First-principles data

| crystal | space group | case | measured | theory | remark | result |
|---|---|---|---|---|---|---|
| SnZnO2 | Cm | - | - | rev-vdW-DF2 | - | mean electron effective mass 0.63 m_e |
| Hf2ZrVO8 | Cmmm | -1.2% biaxial strain in the (001) plane | - | vdW-DF | - | volume 12.3 Å³/atom |
| Rb4Pd3Ni3S8 | C2 | +2% biaxial strain in the (001) plane, other dimensions held | - | r²SCAN | - | mean electron effective mass 1.06 m_e |
| InSnTe2 | P4/mmm | - | - | MACE-MPA-0 (machine-learned potential) | - | volume 32.1 Å³/atom |
| BaCo2PAs | I4mm | - | - | SevenNet-0 (machine-learned potential) | - | volume 19.1 Å³/atom |
| ZnTe | P63mc | - | ZnTe (F-43m): volume 28.22 Å³/atom (diffraction) | Stillinger-Weber (force field) | - | volume 28.4 Å³/atom |
| Ti3Bi | P63/mmc | (0001)-plane biaxial strain: -1% | - | PET-OMAD-S (machine-learned potential) | - | volume 17.8 Å³/atom |
| Pt6GeSi2 | P-62m | uniaxial [11-20] strain of -3% | - | GGA-PBEsol | - | volume 14.7 Å³/atom |
| AlB5As6 | P-62m | - | - | GFN1-xTB (tight binding) | without LO-TO splitting | highest zone-center phonon frequency 889 cm-1 |
| Ti3Mo3CN5 | P3m1 | - | - | MACE-MPA-0 (machine-learned potential) | - | formation energy -0.93 eV/atom |
| ZrNiSi2 | Pmc21 | (100)-plane biaxial strain: +1.5% | - | r²SCAN | - | lattice constant a 2.907 Å; lattice constant b 6.916 Å; lattice constant c 6.054 Å; density 5.623 g/cm³; mean distance to the nearest neighbour 2.462 Å; shortest distance from Zr to its first shell of neighbours 2.762 Å |
| BaSrTi2O6 | P4/mmm | - | BaSrTi2O6 (alloy, Pm-3m): smallest direct gap 3.96 eV (film, optical transmittance) | GW (G0W0 from PBE) | - | theoretical smallest direct gap 3.238 eV |
| Cd3ZnS2Se2 | Pm | +2.4% biaxial strain in the (001) plane, other dimensions held | - | GGA-PBEsol | - | mean electron effective mass 0.08 m_e |
| Ti4Co7Ge6 | Im-3m | - | - | GGA-PBEsol | doubtful | density of states within about 0.4 eV of the Fermi level 0.613 states/eV per atom |
| Zn5HgS6 | P3m1 | - | - | GGA-PBEsol | - | hole mass (harmonic mean over directions) 0.510 m_e |
| Si2GeO6 | C2 | - | - | r2SCAN+rVV10 | - | theoretical smallest direct gap 5.628 eV |
| face-centered cubic Pt | - | - | shear modulus 63 GPa, Young's modulus 171 GPa (face-centered cubic), C11 358 GPa (fcc), C12 250.7 GPa (single crystal, 300 K), C44 76.5 GPa (single crystal, 300 K), Poisson's ratio 0.38 (fcc, commercial purity) | CHGNet 0.3.0 (machine-learned potential) | - | shear modulus (Hill average) 27.43 GPa; Young's modulus (Hill average) 79.23 GPa; elastic constant C11 256.4 GPa; elastic constant C12 226.6 GPa; elastic constant C44 41.26 GPa; Poisson's ratio (Hill average) 0.444 |
| TaTi2SnSe8 | P2/m | P = 4 GPa | - | GGA-PBE | doubtful | density of states within about 0.4 eV of the Fermi level 0.351 states/eV per atom |
| Ge9Sn2Si | Cm | +1.5% uniaxial strain along [001] | - | LDA | - | volume 23.9 Å³/atom |
| BaPb2Ti3O9 | Cmmm | - | - | revPBE | - | volume 12.9 Å³/atom |
| TaP | I41md | - | highest zone-centre phonon 411 cm⁻¹ (single crystal, Raman at room temperature) | r²SCAN | without LO-TO splitting | highest zone-center phonon frequency 411 cm-1 |
| Mn2CoNiGe2 | P-6m2 | - | - | GGA-PBE | doubtful: it includes the strain energy of another functional's geometry | formation energy -0.18 eV/atom |
| β-Si3N4 | - | initial space group P63/m | Si3N4 (amorphous): band gap 5.0 eV (298 K) | LDA | - | theoretical band gap 4.07 eV |
| ZrTi2N2O | I4mm | +1.5% biaxial strain in the (100) plane | - | GGA-PBE | - | density of states within about 0.2 eV of the Fermi level 0.526 states/eV per atom |